{"formula": "hexagonal AlTi4N3", "sg": "P6_3/mmc", "xc": "vdW-DF3-opt2", "lattice constant a [Å]": 2.975, "lattice constant c [Å]": 23.335, "lab value": "a = 2.99, c = 23.37 Å"}
{"formula": "ordered chalcopyrite ZnSnP2", "xc": "r2SCAN+D3", "lattice constant a [Å]": 5.623, "lattice constant c [Å]": 11.263, "lab value": "a = 5.65, c = 11.3 Å"}
{"formula": "La3Se4", "sg": "I-43d", "xc": "r2SCAN0", "lattice constant a [Å]": 9.081, "lab value": "a = 9.048 Å (Th3P4 type)"}
{"formula": "tetragonal CeRu2Si2", "sg": "I4/mmm", "xc": "HSEsol", "lattice constant a [Å]": 4.177, "lattice constant c [Å]": 9.695, "lab value": "a = 4.197, c = 9.797 Å (body-centred tetragonal ThCr2Si2 type, diffraction)"}
{"formula": "B20 CoSi", "sg": "P213", "xc": "PBE+D3", "lattice constant a [Å]": 4.381, "lab value": "a = 4.447 Å (FeSi type (B20), X-ray diffraction)"}
{"formula": "ErPdBi", "sg": "F-43m", "xc": "B3LYP", "lattice constant a [Å]": 6.735, "lab value": "a = 6.595 Å (300 K, powder X-ray diffraction)"}
{"formula": "body-centered cubic V", "xc": "revPBE", "lattice constant a [Å]": 3.014, "lab value": "a = 3.04 Å (bcc, 298 K)"}
{"formula": "rhombohedral SbAs", "sg": "R3m", "xc": "optB88-vdW", "lattice constant a [Å]": 4.104, "lattice constant c [Å]": 11.152, "lab value": "a = 4.066, c = 10.889 Å (single crystal, 295 K, single-crystal X-ray diffraction)"}
{"formula": "cubic Tb3Fe5O12", "sg": "Ia-3d", "xc": "optB86b-vdW", "lattice constant a [Å]": 12.351, "lab value": "a = 12.436 Å (garnet, 298 K)"}
{"formula": "tetragonal Sm2Ti2O5S2", "sg": "I4/mmm", "xc": "HSEsol", "lattice constant a [Å]": 3.779, "lattice constant c [Å]": 22.818, "lab value": "a = 3.819, c = 22.964 Å (diffraction)"}
{"formula": "triclinic Cs2In2(Te4O10)(TeO3)2", "sg": "P-1", "xc": "LAK", "lattice constant a [Å]": 5.882, "lattice constant b [Å]": 7.838, "lattice constant c [Å]": 11.472, "cell angle α [degrees]": 79.92, "cell angle β [degrees]": 89.34, "cell angle γ [degrees]": 69.46}
{"formula": "rock-salt CsH", "sg": "Fm-3m", "xc": "HSE06+D3", "lattice constant a [Å]": 6.206, "lab value": "a = 6.38 Å (NaCl type (B1))"}